We ran DFT (r2SCAN) on In$_{2}$ScBN$_{4}$ (P3m1) and found that its frequency of the lowest Γ-point optical mode (negative values denote imaginary frequencies) is -333.6 cm^-1.
When rutile GeO2 (P42/mnm) (+0.5% biaxial strain in the (001) plane) is calculated with DFT (PBEsol), the volume per atom is 9.5 Å3/atom. Measurements on unstrained GeO2 (P42/mnm) find a volume of 9.21 Å³/atom (diffraction).
We ran DFT-LDA on CuSr$_{2}$O$_{4}$ (I4/mmm) (uniaxial [001] strain of +3%, laterally clamped) and found that its calculated E$_{g}$ is 0.00 eV.
When wurtzite BP (P63mc) is calculated with PBE+D4, the B$_{0}$ is 170 GPa. As measured, BP (F-43m) has a bulk modulus of 169 GPa.
We ran DFT (PBEsol) on KAlF4 (I-4m2) and found that its electron band mass is 0.58 mₑ.
When manganese(II) selenide (R-3m) is calculated with DFT (PBEsol), the unit-cell edge length a is 3.750 angstrom, the c is 9.141 angstrom, the crystallographic density D$_{x}$ is 5.991 g/cc, the mean nearest-neighbour distance is 2.647 angstrom, the shortest center-to-vertex distance in the Mn coordination polyhedron is 2.647 angstrom and the longest Mn–neighbour distance in the first coordination sphere is 2.648 angstrom. In the lab, MnSe (cubic, Fm-3m) shows a density of 5.59 g/cm³ (288 K).
We ran r2SCAN+D3(BJ) on WAsI (Pm) (-1.5% biaxial strain in the (001) plane) and found that its volume per atom is 23.0 Å3/atom.
When TaLa$_{3}$O$_{7}$ (Cmmm) ((001)-plane biaxial strain: -0.5%) is calculated with DFT (PBE), the unit-cell edge length a is 7.699 angstrom, the cell length b is 11.11 angstrom, the c is 3.980 angstrom, the crystallographic density D$_{x}$ is 6.924 g/cc, the mean nearest-neighbour distance is 2.170 angstrom and the shortest center-to-vertex distance in the Ta coordination polyhedron is 1.990 angstrom.
When GaBP$_{2}$ (R3m) is calculated with DFT (PBEsol) (remark: doubtful: it includes the strain energy of another functional's geometry), the formation energy per atom is -0.13 eV/atom.
When In5P2As2Sb (Imm2) (-3% biaxial strain in the (001) plane) is calculated with GFN1-xTB (tight binding), the energy relative to the unstrained structure is 8.758 meV per atom and the direction-averaged in-plane stress σ$_{ip}$ (positive for tension) is -1.676 GPa.
When ordered Cd$_{0.5}$Hg$_{0.5}$S (P-4m2) (shear strain of +2.25% between the [110] and [001] directions) is calculated with Stillinger-Weber (force field), the frequency of the lowest Γ-point optical mode (negative values denote imaginary frequencies) is 102.4 cm^-1.
We ran DFT-LDA on WCo2Al (Fm-3m) (spins alternating (001) planes) (remark: doubtful: it includes the strain energy of another functional's geometry) and found that its relative energy (reference: run with ferromagnetic initial moments) is -8.69 meV per Co atom.
When Cd2SeTe (P3m1) (-0.8% biaxial strain in the (0001) plane) is calculated with bond-order (force field), the frequency of the lowest Γ-point optical mode (negative values denote imaginary frequencies) is 55.54 cm^-1.
When ordered K$_{0.5}$Li$_{0.5}$Se (P6$_{3}$/mmc) is calculated with HSE06@PBE, the calculated lowest direct band-gap energy E$_{dir}$ is 1.805 eV.
When Ce2NbVO8 (I-4) is calculated with DFT (r2SCAN) (remark: doubtful), the mean density of states in a window of roughly ±0.4 eV centred on E$_{F}$ is 0.399 states/eV per atom and the electron spin polarization in an energy window around E$_{F}$ is 98.60 %.
When HfZrO4 (P21/c) (+1.5% biaxial strain in the (001) plane) is calculated with DFT (PBEsol), the energy relative to the unstrained structure is 5.635 meV per atom and the direction-averaged in-plane stress σ$_{ip}$ (positive for tension) is 4.877 GPa.
When ordered In$_{0.25}$Ga$_{0.75}$Te$_{0.25}$Se$_{0.75}$ (P3m1) is calculated with PBE+D3(BJ), the unit-cell edge length a is 3.906 angstrom, the c is 16.31 angstrom, the crystallographic density D$_{x}$ is 5.304 g/cc, the mean nearest-neighbour distance is 2.547 angstrom, the shortest center-to-vertex distance in the Te coordination polyhedron is 2.775 angstrom and the longest Te–neighbour distance in the first coordination sphere is 2.775 angstrom.
When ordered In$_{0.5}$Ga$_{0.5}$P$_{0.75}$As$_{0.25}$ (R3m) ((0001)-plane biaxial strain: -3%) is calculated with DFT (PBEsol), the unit-cell edge length a is 3.911 angstrom, the c is 40.46 angstrom, the crystallographic density D$_{x}$ is 4.991 g/cc, the mean nearest-neighbour distance is 2.407 angstrom, the shortest center-to-vertex distance in the As coordination polyhedron is 2.428 angstrom and the longest As–neighbour distance in the first coordination sphere is 2.527 angstrom.
We ran r2SCAN+rVV10 on L12 Fe$_{3}$Pd and found that its calculated E$_{g}$ is 0.00 eV.
We ran DFT (PBE) on ordered Ca$_{0.5}$Sr$_{0.5}$HfO$_{3}$ (Amm2) (remark: doubtful) and found that its direction-averaged hole mass m$_{h}$ (harmonic mean) is 1.836 mₑ.
We ran DFT (PBE) on Bi$_{5}$Sb$_{3}$ (R3m) and found that its B$_{0}$ is 31 GPa.
When LiSbO$_{2}$ (P3m1) (external pressure of 2 GPa) is calculated with DFT-LDA (remark: doubtful), the volume per atom is 14.0 Å3/atom.
When Sn$_{2}$MoSe$_{6}$ (C2/m) is calculated with rev-vdW-DF2, the magnetization M is 0.06 μB per atom.
When ordered Sn$_{0.25}$Ge$_{0.75}$S$_{0.5}$Se$_{0.5}$ (Pm) (+2.4% uniaxial deformation along [010]) is calculated with PBEsol0, the calculated lowest direct band-gap energy E$_{dir}$ is 2.042 eV.
We ran DFT (PBEsol) on lithium aluminide (Fd-3m) (same cell size and shape as LiIn) and found that its frequency of the lowest Γ-point optical mode (negative values denote imaginary frequencies) is 190.4 cm^-1.
When delafossite copper(I) aluminate (R-3m) is calculated with DFT (PBE), the volume per atom is 10.3 Å3/atom. In the lab, CuAlO2 (R-3m) shows a volume of 10.04 Å³/atom (diffraction).
We ran DFT (PBEsol) on YSc$_{5}$N$_{6}$ (P2/m) and found that its formation energy per atom is -2.03 eV/atom.
When FeMnSb (P4/nmm) is calculated with DFT (r2SCAN), the calculated E$_{g}$ is 0.00 eV.
When Ti$_{2}$HfSr$_{3}$O$_{9}$ (Cmmm) (external pressure of 2 GPa) is calculated with PET-MAD-S 1.6 (machine-learned potential), the volume per atom is 12.5 Å3/atom.
When CoNi4Si10 (R-3m) (-1.2% biaxial strain in the (0001) plane) is calculated with BLYP, the mean density of states in a window of roughly ±0.4 eV centred on E$_{F}$ is 0.212 states/eV per atom.
We ran PET-OMat-S (machine-learned potential) on W3Cr3Ga2 (Pmm2) and found that its Hill-averaged shear modulus G$_{H}$ is 103.9 GPa and its aggregate Young's modulus Y (VRH) is 266.3 GPa.
We ran rSCAN on HgY (Pm-3m) ((001)-plane biaxial strain: -2%) and found that its mean density of states in a window of roughly ±0.2 eV centred on E$_{F}$ is 0.811 states/eV per atom, its mean Fermi speed is 4.447 10⁵ m/s, its energy relative to the unstrained structure is 5.579 meV per atom and its direction-averaged in-plane stress σ$_{ip}$ (positive for tension) is -1.557 GPa.